Calculated properties

Cu2ZnGeTe4 (I-4) | PBEsol | V/N: 27 Å³/atom
CaAgTe2 (P4/mmm) | PBEsol | heat of formation: -0.7 eV atom⁻¹
ordered In0.5Ga0.5P0.75Sb0.25 (Cm), with the lattice vectors of In2Ga2As3Sb | r2SCAN | average nearest-neighbour interatomic distance: 2.549 Å | average of the 4 shortest interatomic distances from the P site: 2.565 Å
Co2Pt (C2/m), parallel spins | LDA | maximum site-projected spin moment: 1.810 μ_B
RaAs2O6 (P-31m), +0.8% uniaxial strain along [1-100] | HSE06 | unit cell dimension a: 4.931 Å | c-axis lattice parameter: 6.022 Å | calculated density: 6.215 g/cm^3 | average nearest-neighbour interatomic distance: 1.939 Å | minimum first-shell distance around Ra: 2.749 Å | longest Ra–X distance (X = first-shell neighbor): 2.753 Å
NpB12 (Fm-3m) | r2SCAN | density of states N(E) averaged over approximately EF ± 0.4 eV: 0.327 states/eV per atom | spin polarization near the Fermi level: 66.77 % | maximum site-projected spin moment: 3.431 μ_B
TaCu2 (I4/mmm) | SG4 (remark: without LO-TO splitting) | maximum zone-center phonon frequency (no LO-TO splitting): 231 cm⁻¹
HfTa4N4 (I4/m) | OFR2 | density of states N(E) averaged over approximately EF ± 0.2 eV: 0.414 states/eV per atom
NaBaP (F-43m) | RPA@r2SCAN | heat of formation: -0.9 eV atom⁻¹
Bi3InSe6 (R-3m), ordered, space group R-3m, 17% unlike pairs | r2SCAN+D3(BJ) | hole effective mass (harmonic mean over directions): 0.467 m_0 | energy relative to the R3m ordering: 0.330 meV atom⁻¹
KNaNpCl6 (Cm) | PBEsol | average of the 6 shortest interatomic distances from the Np site: 2.583 Å
Sc4PdPt2Ga (R-3m), ε_[0001] = -0.75%, uniaxial | PBEsol | V/N: 18 Å³/atom
MgCu2SiS4 (I-42m) | LDA | effective mass of electrons: 0.26 m_0
Sc3InAlN5 (R3m), at 6 GPa | PBEsol | V/N: 11 Å³/atom
Pb2RuBiO6 (Fm-3m) | PBEsol+SOC | maximum site-projected spin moment: 1.818 μ_B | maximum absolute local orbital moment: 0.052 μ_B
Ti2TaC (P63/mmc), pressure: 20 GPa | r2SCAN | V/N: 13 Å³/atom
Ru7Mn3 (P3m1), with the lattice vectors of Fe7Mn3 | r2SCAN | average nearest-neighbour interatomic distance: 2.346 Å | average of the 12 shortest interatomic distances from the Ru site: 2.443 Å
ZrSnSi2O8 (I-4), biaxially strained by -3% in the (001) plane | LDA | effective mass of electrons: 0.50 m_0
MgHgCdSe3 (P3m1) | PBEsol (remark: doubtful: the gap is so narrow that the bands may be inverted) | hole effective mass (harmonic mean over directions): 0.111 m_0
Cd5MgS5Te (P3m1) | HSE06 | heat of formation: -0.8 eV atom⁻¹
MnC2N2S2 (C2/m), parallel spins | PBEsol+SOC | maximum site-projected spin moment: 4.289 μ_B | maximum absolute local orbital moment: 0.001 μ_B; vs measured: MnC2N2S2 (C2/m): ordered moment 4.02 μB (for Mn, at 1.5 K, by neutron diffraction, on a powder)
KCdCrBr6 (P312) | CAM-B3LYP | maximum site-projected spin moment: 2.989 μ_B
HfFe4Co (F-43m) | optB88-vdW | density of states N(E) averaged over approximately EF ± 0.2 eV: 1.269 states/eV per atom | spin polarization near the Fermi level: -53.02 % | maximum site-projected spin moment: 2.033 μ_B
Y2Cr2B3 (C2/m) | r2SCAN | calculated density: 4.872 g/cm^3 | average nearest-neighbour interatomic distance: 2.141 Å | unit cell dimension a: 10.45 Å | length of lattice vector b: 3.806 Å | c-axis lattice parameter: 5.594 Å | angle β between the conventional lattice vectors a and c: 105.6 deg
Ga5N2P2As (Imm2), uniaxial strain ∥ [010]: +2%, transverse dimensions constant | r2SCAN | effective mass of electrons: 0.10 m_0
In4SbSe3 (I4/mmm), biaxially strained by +1% in the (001) plane | r2SCAN | strain component in the direction normal to (001): -0.683 %
B2 PdCu (Pm-3m) | PBEsol | density of states N(E) averaged over approximately EF ± 0.2 eV: 0.997 states/eV per atom | ⟨vF⟩: 3.067 10⁵ m/s | Hill shear modulus: 53.93 GPa | Young's modulus (Voigt–Reuss–Hill average): 147.8 GPa | C11: 213.6 GPa | C12: 176.8 GPa
AgSeO2F (P21/m) | PBEsol0 | theoretical energy gap: 4.3 eV
Pt2FeCo (Imm2) | PBEsol | heat of formation: 0.0 eV atom⁻¹
W2Ru5 (R-3m), biaxially strained by -1.2% in the (0001) plane | r2SCAN+SOC | density of states N(E) averaged over approximately EF ± 0.2 eV: 1.074 states/eV per atom
Ag3Zn2F7 (I4/mmm), pressure: 16 GPa | r2SCAN | effective mass of electrons: 0.43 m_0
NiCo6Ag (P4/mmm) | HSE06 | density of states N(E) averaged over approximately EF ± 0.2 eV: 0.350 states/eV per atom | spin polarization near the Fermi level: -51.80 % | maximum site-projected spin moment: 2.139 μ_B